Computed values

compound; symmetry; system; theory; remark; result; experiment
ScInO3; #31; on the lattice of YScO3; r²SCAN; -; electron effective mass m* 0.35 m_0; -
Sc2InS; #166; -3% uniaxial strain along [1-100]; r²SCAN; -; "lattice parameter a 3.498 Å; length of lattice vector c 22.91 Å; D_calc 4.773 g/cm3; average nearest-neighbor distance 2.663 Å; shortest S nearest-neighbour distance 2.526 Å; first-shell S bond distance (max.) 2.546 Å"; -
Sb3Ga3N5As; #156; -; GGA-PBEsol; -; average DOS within approximately ±0.4 eV of the Fermi level 0.238 states/eV per atom; -
Pb2GeO4; #139; at 16 GPa; vdW-DF-cx; -; atomic volume 12.3 Å3/atom; -
IrCo2PdGa4; #166; -; GGA-PBEsol; without LO-TO splitting; highest-frequency Γ mode without LO–TO splitting 209 cm^-1; -
BaCa3Ni6Cu2; #160; -; HSE; -; atomic volume 16.4 Å3/atom; -
Mn7PdN2; #123; -; BEEF-vdW; "not the ground state; doubtful"; "average DOS within approximately ±0.2 eV of the Fermi level 0.907 states/eV per atom; spin polarization near E_F -19.35 %; highest spin moment of any atom 3.293 Bohr magnetons"; -
C18H8N4O2; #12; -; B1WC; -; calculated energy gap 2.76 eV; -
Au5Si3; P4/mmm; -; MACE-MPA-0 (machine-learned potential); -; formation energy 0.18 eV per atom; -
Rh; #166; -; GGA-PBEsol; -; atomic volume 13.5 Å3/atom; Rh (Fm-3m): volume = 13.75 Å³/atom (diffraction)
VNi; Amm2; -; r²SCAN+rVV10; -; "average DOS within approximately ±0.2 eV of the Fermi level 1.352 states/eV per atom; energy per atom referenced to the CsCl-type structure -51.25 meV per atom"; -
Nb3B2; P4/mbm; +2.4% biaxial strain in the (001) plane; r²SCAN; -; atomic volume 13.1 Å3/atom; -
CdZn4O5; #71; +4.5% uniaxial strain along [010]; GGA-PBEsol; -; "strain energy 7.507 meV per atom; tension-positive uniaxial stress 4.953 GPa"; -
NiCuAl4; #12; -; r²SCAN+rVV10; -; formation energy -0.20 eV per atom; -
SiGe5O12; Cm; at 6 GPa; HSE; -; calculated energy gap 5.61 eV; -
HfZrS3Se; #6; -; rev-vdW-DF2; -; formation energy -1.63 eV per atom; -
MgLaAgSi2; #119; -; optB88-vdW; -; atomic volume 20.9 Å3/atom; -
ZrS3; #63; -; HSE06+D3; -; "calculated minimum direct band gap 1.874 eV; harmonic average of the effective mass of holes over crystal directions 0.858 m_0"; "ZrS3 (P21/m): hole mass = 0.49 m_e (along a, nano-ARPES); ZrS3 (ZrSe3 type, P21/m): smallest direct gap = 2.57 eV (single crystal, E perpendicular to b, optical absorption)"
CoRhAs2; P-3m1; -; PET-OMat-S (machine-learned potential); -; atomic volume 15.1 Å3/atom; -
SrCaLa2CoTe2O12; R3; -; r²SCAN; doubtful; harmonic average of the effective mass of holes over crystal directions 8.464 m_0; -
Au; #139; -; GGA-PBEsol; doubtful: the k-mesh, or the interpolation on it, may be too coarse; "lattice parameter a 3.469 Å; length of lattice vector c 2.895 Å"; -
UCu2Si2; #139; -; PET-OMat-S (machine-learned potential); -; formation energy -0.32 eV per atom; -
NbWCr4; #51; -; r²SCAN; -; average DOS within approximately ±0.4 eV of the Fermi level 1.142 states/eV per atom; -
Pd6MnNiS8; #10; +1% uniaxial strain along [100], other dimensions held; HSE; -; calculated energy gap 0.00 eV; -